Mg3Zn2CdS3Se3 (Cm); mBJ; me*: 0.27 m_e
C22H12S4 (P-1), P = 4 GPa; HSE06+D3; calculated band gap Eg: 2.04 eV
Li2TeCl6 (P-31m), +1.5% uniaxial strain along [1-100]; r²SCAN+D3(BJ); atomic volume: 22.9 Å³ per atom
Cu4PbGeS4Se2 (Cm); r2SCAN meta-GGA; calculated band gap Eg: 0.00 eV
Hf5Fe4Au (P4/mmm), at the lattice parameters of Ti5Fe4Au; GGA-PBEsol; calculated band gap Eg: 0.00 eV
PbGe11Si2 (R3m); GGA-PBEsol; atomic volume: 23.5 Å³ per atom
Sn2Pb3Si3 (Amm2), +1.5% equibiaxial strain in (001); GGA-PBEsol (remark: doubtful: the k-mesh, or the interpolation on it, may be too coarse); DOS near EF (about ±0.2 eV): 0.157 states/eV per atom
Al4As3Sb (R3m), -2% [0001] uniaxial strain; PET-OMat-S (machine-learned potential); E_strain: 3.680 meV per atom; uniaxial stress σ (positive in tension): -2.312 GPa
MgCdCoAs2O8 (P1); r²SCANh; maximum spin magnetic moment on a single atom: 2.731 μB
CuAgSi4Sb6 (Cm); GGA-PBEsol; atomic volume: 27.0 Å³ per atom
Ba2WCuO6 (I4/mmm), +2% equibiaxial strain in (001); GGA-PBEsol; atomic volume: 13.1 Å³ per atom; vs experiment: unstrained Ba2WCuO6 (I4/m): volume 13.37 Å³/atom (diffraction)
TiIr (Pm-3m); GGA-PBEsol; atomic volume: 14.7 Å³ per atom; vs experiment: TiIr (P4/mmm): volume 15.21 Å³/atom (diffraction)
CdAuP (P63/mmc); HSEsol; calculated band gap Eg: 0.00 eV
tetragonal Cr2B, P = 4.5 GPa; r2SCAN meta-GGA; DOS near EF (about ±0.2 eV): 0.735 states/eV per atom
U2CoS5 (C2/c), +3% biaxial strain in the (001) plane; HSE06 hybrid DFT; magnetization M: 0.62 μB per atom
TiFe5 (F-43m); mTASK (remark: doubtful); magnetization M: 1.99 μB per atom
Hf2TiVO8 (Pmm2); HSE06 hybrid DFT; magnetization M: 0.08 μB per atom
Ga2S2Te (R-3m), -1% equibiaxial strain in (0001); DFT-LDA; DOS near EF (about ±0.2 eV): 0.238 states/eV per atom; E_strain: 2.119 meV per atom; half-trace of the in-plane stress tensor (compression negative): -1.611 GPa
AgYPo2 (P4/mmm); r2SCAN meta-GGA; atomic volume: 31.0 Å³ per atom
Ni4Mo3WSe16 (C2); r2SCAN meta-GGA; ΔHf: -0.29 eV per atom
Ni3PdPt4Pb4 (I4mm); PET-OMat-S (machine-learned potential); B0: 108 GPa
In3Al2Ga2P2As5 (Cm); r2SCAN meta-GGA; lattice parameter along the a axis: 17.89 angstrom; lattice parameter b: 4.099 angstrom; cell length c: 10.04 angstrom; ρ: 4.744 g/cm³; mean NN distance: 2.452 angstrom; lattice parameter β (conventional cell): 112.1 °
Al2STe2 (Imm2); BLYP (remark: without LO-TO splitting); ω_max(Γ): 438 cm⁻¹
CoCuAl12 (R-3); GGA-PBEsol; DOS near EF (about ±0.4 eV): 0.403 states/eV per atom
tetragonal U3Si, +1.6% equibiaxial strain in (100); GGA-PBEsol; atomic volume: 18.8 Å³ per atom; vs experiment: unstrained U3Si (I4/mcm): volume 19.77 Å³/atom (diffraction)
HfZrPt2AlBi (I-4), -2% [001] uniaxial strain; GGA-PBEsol; me*: 0.68 m_e
Fe5B2Si (I4/mcm), at 12 GPa; BEEF-vdW; calculated band gap Eg: 0.00 eV; vs experiment: Fe5B2Si (I4/mcm) at ambient pressure: band gap 0 eV (metallic, no gap)
Al2PAs (R3m); GFN1-xTB (tight binding); wavenumber of the lowest-lying optical phonon at the Brillouin zone centre (negative if imaginary): 66.69 cm⁻¹
CFN (Pmmn); rev-vdW-DF2; calculated smallest direct gap: 5.367 eV
Ti5Ru4Al (P4/mmm); WC; DOS near EF (about ±0.2 eV): 0.525 states/eV per atom
La2Lu2In2O (I4/mmm); r2SCAN meta-GGA; atomic volume: 26.4 Å³ per atom
C4H8N10O8 (P-1), -0.8% equibiaxial strain in (010); ωB97X; calculated band gap Eg: 8.57 eV